Simulation summary

AuBe (space group R-3m, No. 166) / LDA / average volume per atom 13 Å³ per atom [measured: AuBe (P213): volume 12.71 Å³/atom (diffraction)]
Mo2S3Te, 2D form, -3% equibiaxial in-plane strain / GGA-PBEsol / CBM depth below vacuum 3.9 eV